Q: What does WC give for hexagonal AlCu2Ba [P63/mmc]?
A: The ΔEf is -0.2 eV/atom.

Q: What does PET-OMat-S (machine-learned potential) give for tetragonal Al2ZnPdSr [I4mm]?
A: The ΔEf is -0.5 eV/atom.

Task: estimate the OFR2 result for SnGeSi [Imm2] (remark: doubtful: it includes the strain energy of another functional's geometry).
Answer: ΔEf 0.1 eV/atom

Q: What does SevenNet-0 (machine-learned potential) give for tetragonal AlPdSrSi2 [I-4m2]?
A: The ΔEf is -0.6 eV/atom.

Task: estimate the SevenNet-l3i5 (machine-learned potential) result for trigonal CuAgZn [P3m1].
Answer: ΔEf 0.0 eV/atom

Task: estimate the revTPSS result for triclinic In2Ga2TeS3Se2 [P1] (remark: doubtful: it includes the strain energy of another functional's geometry).
Answer: ΔEf -0.5 eV/atom

Task: estimate the DFT-PBEsol result for hexagonal InAuZr [P63mc].
Answer: ΔEf -0.5 eV/atom

Task: estimate the r2SCAN+D3(BJ)-ATM result for monoclinic In2CaS3O [Cm] (remark: doubtful: it includes the strain energy of another functional's geometry).
Answer: ΔEf -1.5 eV/atom

Task: estimate the mBEEF result for orthorhombic Cd2Zn2RhSc [Imm2].
Answer: ΔEf -0.3 eV/atom

Q: What does DFT-r2SCAN give for hexagonal Sn2Ti3Zr3P [P-62m]?
A: The ΔEf is -0.8 eV/atom.

Q: What does vdW-DF-C09 give for orthorhombic PtO2F [C2221] (remark: doubtful: it relaxed to a cell whose proportions differ from the given one's by over 8%)?
A: The ΔEf is -0.6 eV/atom.

Q: What does DFT-r2SCAN give for Pt5Al3 [Cmmm]?
A: The ΔEf is -1.0 eV/atom.
When Pt5Al3 (Pbam) is measured, the formation enthalpy is -704 kJ/mol (quoted from the de Boer and Pretorius compilations).

Q: What does DFT (LDA) give for rhombohedral In2S2Se [R-3m]?
A: The ΔEf is -0.6 eV/atom.

Q: What does SevenNet-l3i5 (machine-learned potential) give for BaCdAu2Zn [F222]?
A: The ΔEf is -0.5 eV/atom.

Task: estimate the HSE06+D3(BJ) result for monoclinic GaIn3Te2Se2 [Cm].
Answer: ΔEf -0.5 eV/atom

Task: estimate the DFT-PBEsol result for cubic strontium hexafluorozirconate [Fm-3m].
Answer: ΔEf -3.8 eV/atom

Q: What does DFT-r2SCAN give for monoclinic Al2La2TeSe3 [Pm]?
A: The ΔEf is -1.5 eV/atom.

Q: What does DFT-HSE06 give for PbCdSnS3 [P3m1] (remark: doubtful: it includes the strain energy of another functional's geometry)?
A: The ΔEf is -0.5 eV/atom.

Task: estimate the rev-vdW-DF2 result for orthorhombic ordered CGe0.5Si3.5 [Imm2].
Answer: ΔEf 0.3 eV/atom

Task: estimate the DFT (LDA) result for orthorhombic TaScB4 [Immm] (remark: doubtful: it includes the strain energy of another functional's geometry).
Answer: ΔEf -1.0 eV/atom

Q: What does PBEsol+SOC give for tetragonal cadmium tin nitride [I-42d]?
A: The ΔEf is 0.2 eV/atom.

Q: What does DFT (LDA) give for hexagonal ordered In0.875Al0.125 [P-6m2] (remark: doubtful: it includes the strain energy of another functional's geometry)?
A: The ΔEf is 0.1 eV/atom.

Task: estimate the GAM result for orthorhombic Ta2Zr2SiGe [Imma].
Answer: ΔEf -0.7 eV/atom

Q: What does DFT-PBEsol give for cubic V3Ti [Fm-3m]?
A: The ΔEf is 0.1 eV/atom.